{"compound": "wurtzite-stannite Cu2MgSiS4", "method": "HSE06+BSE", "n at 589 nm including e–h interaction": 2.606}
{"compound": "Hf4N2O5", "space_group": "I4cm, no. 108", "method": "HISS", "electron effective mass [m0]": 0.76}
{"compound": "ZrV2S", "space_group": "Cmcm", "system": "on the lattice of ZrTi2S", "method": "r2SCAN meta-GGA", "average nearest-neighbor distance ⟨dNN⟩ [angstrom]": 2.522, "average V-site bond length (3 nearest neighbors) [angstrom]": 2.474}
{"compound": "Li3MoO3Cl3", "space_group": "R3", "method": "HSE06 hybrid DFT", "calculated VBM–CBM gap [eV]": 4.05}
{"compound": "AgMn2Hf3", "space_group": "P4/mmm, no. 123", "system": "under an applied pressure of 15 GPa", "method": "HSEsol", "density of electronic states g(E) within roughly 0.2 eV on either side of the Fermi level [states/eV per atom]": 0.354}
{"compound": "In3Ag4Y2", "space_group": "P-3m1, no. 164", "method": "HSE12", "density of electronic states g(E) within roughly 0.2 eV on either side of the Fermi level [states/eV per atom]": 0.231}
{"compound": "Cd2Cu4Ge2SeSTe6", "space_group": "Cm, no. 8", "system": "under biaxial strain of +1.5% in the (001) plane", "method": "HSE06 hybrid DFT", "calculated VBM–CBM gap [eV]": 0.74}
{"compound": "YAlGeO5", "space_group": "Pbam", "system": "+3% biaxial strain in the (010) plane", "method": "DFT (PBEsol)", "volume per atom [Å³/atom]": 11.0}
{"compound": "1T-PdSe2", "space_group": "P-3m1", "method": "r2SCAN+rVV10", "calculated VBM–CBM gap [eV]": 0.00, "experiment": "PdSe2 (Pbca): band gap = 0.4 eV (powder, resistivity)"}
{"compound": "natrochalcite-type RbH3Cu2S2O10", "method": "HSE06 hybrid DFT", "remark": "not the ground state", "largest on-site spin moment [μ_B]": 0.780}
{"compound": "Zr2GeC MAX phase", "space_group": "P63/mmc, no. 194", "system": "under biaxial strain of +2.25% in the (0001) plane", "method": "MS2", "calculated VBM–CBM gap [eV]": 0.00}
{"compound": "C24H15F6O8BiS8", "space_group": "P-1, no. 2", "method": "SevenNet-l3i5+D3(BJ) (machine-learned potential)", "lowest zone-center optical phonon frequency (negative if imaginary) [cm^-1]": -883.1}
{"compound": "Al2GeO2", "space_group": "I4/mmm", "system": "on the lattice of Sc2GeO2", "method": "BEEF-vdW", "density of electronic states g(E) within roughly 0.2 eV on either side of the Fermi level [states/eV per atom]": 0.326}
{"compound": "SrAg2Te2", "space_group": "C2/c", "method": "HSE06 hybrid DFT", "minimum Ag–neighbor distance d_min [angstrom]": 2.739}
{"compound": "Al2Sr3O6", "space_group": "I4/mmm, no. 139", "system": "under biaxial strain of -2.4% in the (100) plane", "method": "MS0", "electron effective mass [m0]": 0.63}
{"compound": "GeSb2Se2Te2", "space_group": "R-3m, no. 166", "system": "under an applied pressure of 2 GPa", "method": "r2SCAN meta-GGA", "density of electronic states g(E) within roughly 0.2 eV on either side of the Fermi level [states/eV per atom]": 0.440}
{"compound": "C14H8Se2", "space_group": "Pbca", "system": "at 1 GPa", "method": "DFT-LDA", "electron effective mass [m0]": 2.31}
{"compound": "C18H10F6", "space_group": "P-1, no. 2", "system": "under an applied pressure of 6 GPa", "method": "r2SCAN+D3(BJ)", "calculated Eg (direct) [eV]": 0.861}
{"compound": "Sn2CdNa6", "space_group": "C2/m, no. 12", "method": "DFT (PBEsol)", "density of electronic states g(E) within roughly 0.2 eV on either side of the Fermi level [states/eV per atom]": 0.150}
{"compound": "Ge6H12N3OP", "space_group": "R3m, no. 160", "method": "r2SCAN+rVV10", "electron effective mass [m0]": 0.91}
{"compound": "HfZnO3", "space_group": "R-3, no. 148", "method": "PET-OMat-S (machine-learned potential)", "volume per atom [Å³/atom]": 11.9}
{"compound": "MgAsP", "space_group": "C222, no. 21", "method": "r2SCAN+rVV10", "threshold energy for strong absorption (10 per micrometer) [eV]": 2.331, "reflectance R at λ = 589 nm [%]": 33.90, "refractive index at a wavelength of 589 nm": 3.777, "extinction coefficient at 589 nm": 0.186, "refractive index at a wavelength of 193 nm": 1.568, "extinction coefficient at 193 nm": 2.560}
{"compound": "AlAg2MgBa", "space_group": "I-4m2, no. 119", "system": "-1% uniaxial strain parallel to [110]", "method": "MACE-MPA-0 (machine-learned potential)", "strain energy per atom [meV/atom]": 0.242, "uniaxial normal stress (compression negative) [GPa]": -0.308}
{"compound": "PdGeS", "space_group": "Pca21, no. 29", "system": "under biaxial strain of +1.5% in the (010) plane", "method": "HSE06 hybrid DFT", "longest center-to-vertex distance in the Ge coordination polyhedron [angstrom]": 2.499, "out-of-plane strain ε⊥ for the (010) orientation [%]": -0.714}
{"compound": "Zn4CuAu", "space_group": "C2/m, no. 12", "method": "r2SCAN+SOC", "density of electronic states g(E) within roughly 0.2 eV on either side of the Fermi level [states/eV per atom]": 0.199}
{"compound": "PtTiTaSe6", "space_group": "Cm, no. 8", "system": "under an applied pressure of 0.5 GPa", "method": "r2SCAN+rVV10", "a-axis length [angstrom]": 13.47, "b [angstrom]": 3.589, "c [angstrom]": 8.658, "volumetric mass density [g/cm³]": 7.448, "average nearest-neighbor distance ⟨dNN⟩ [angstrom]": 2.520, "min. Ti–1NN distance [angstrom]": 2.523}
{"compound": "La2Ir4GaPb3", "space_group": "P-4m2", "method": "r2SCAN meta-GGA", "ΔHf [eV atom⁻¹]": -0.35}
{"compound": "chalcopyrite GaCuTe2", "system": "+0.5% uniaxial strain parallel to [110]", "method": "DFT (PBEsol)", "volume per atom [Å³/atom]": 26.8}
{"compound": "C7H5ClO2", "space_group": "P21, no. 4", "method": "r2SCAN+D3(BJ)", "electron effective mass [m0]": 4.00}
{"compound": "Cs2Te5", "space_group": "C2/m, no. 12", "system": "in the Rb2Te5 lattice", "method": "MS1", "calculated Eg (direct) [eV]": 0.680}
{"compound": "Hg4BeSe3S2", "space_group": "Imm2, no. 44", "system": "under an applied pressure of 4 GPa", "method": "HSE06 hybrid DFT", "calculated Eg (direct) [eV]": 0.433}
{"compound": "Sr2Au6In", "space_group": "Fm-3m", "system": "at 1.5 GPa", "method": "PET-MAD-S 1.6 (machine-learned potential)", "volume per atom [Å³/atom]": 23.4}